First-principles data

Crystal & Space group & Case & expt. & Functional & Remark & Result \\
\hline
TaTi$_{2}$VSi$_{4}$ (tantalum titanium vanadium silicide) & No. 47 & -2.4% isotropic strain within the (001) plane & - & PBEsol & - & electronic density of states near the Fermi level (within about 0.2 eV) 0.566 states/eV per atom \\
Si$_{2}$CO$_{6}$ & No. 5 & uniaxial strain ε = -1.2% along [010] & - & GW (G₀W₀@PBE) & - & calculated E$_{g}$ (direct) 9.639 eV \\
SrAl$_{2}$TaO$_{6}$ (strontium aluminum tantalum oxide) & No. 123 & external pressure of 2 GPa & - & r2SCAN & - & calculated E$_{gap}$ 0.0 eV \\
trizinc diantimonide (Zn$_{3}$Sb$_{2}$) & No. 224 & - & - & PBE & - & cell volume per atom 26 Å3/atom \\
ordered Si$_{0.5}$Ge$_{0.5}$ & No. 156 & - & - & Tersoff (force field) & - & c$_{44}$ 50.52 GPa; ν$_{H}$ 0.234; estimated Vickers hardness (empirical correlation) 8.430 GPa; longitudinal wave speed c$_{L}$ in a polycrystal 6.393 km s⁻¹; aggregate shear-wave velocity V$_{S}$ 3.769 km s⁻¹; Debye characteristic temperature from elastic data 448.7 K \\
Sr$_{2}$Hf$_{2}$O$_{5}$Te & No. 97 & external pressure of 4 GPa & - & r2SCAN & - & lattice parameter a 5.785 Å; cell parameter along the c axis 9.639 Å; volumetric mass density 7.617 g/cm³; mean nearest-neighbour distance 2.318 Å; distance from tellurium to the closest atom in its first coordination shell 2.704 Å; distance from Te to its farthest first-shell neighbor 3.180 Å \\
2H-tungsten(IV) selenide & - & +3% isotropic strain within the (0001) plane & unstrained WSe2 (P63/mmc): volume 20.26 Å³/atom (diffraction) & GFN1-xTB (tight binding) & - & cell volume per atom 20 Å3/atom \\
Bi$_{2}$FeAlO$_{6}$ (bismuth iron aluminum oxide) & No. 146 & - & - & revTPSS & - & total magnetic moment per atom 0.5 μ_B/atom \\
Si$_{3}$C & No. 160 & uniaxial strain ε = -4.5% along [1$\bar{1}$00] & - & rSCAN & - & calculated E$_{gap}$ 0.0 eV \\
spinel FeNi$_{2}$S$_{4}$ & - & - & volume 15.14 Å³/atom (diffraction) & PET-MAD-S 1.6 (machine-learned potential) & - & cell volume per atom 14 Å3/atom \\
TeMoO$_{6}$ & - & 2D sheet, biaxial strain ε$_{∥}$ = +4.5% & - & PBEsol & doubtful & distance from tellurium to the closest atom in its first coordination shell 1.765 Å; distance from Te to its farthest first-shell neighbor 2.112 Å \\
rutile TiO2 & P42/mnm & - & volume 10.41 Å³/atom (diffraction) & LDA & - & cell volume per atom 10 Å3/atom \\